DFT results

BiInSe3 in R-3m by DFT-HSE06 -> calculated VBM–CBM gap 0.3 eV [measured: BiInSe3 (alloy, R-3m): band gap 0.85 eV (film, optical)]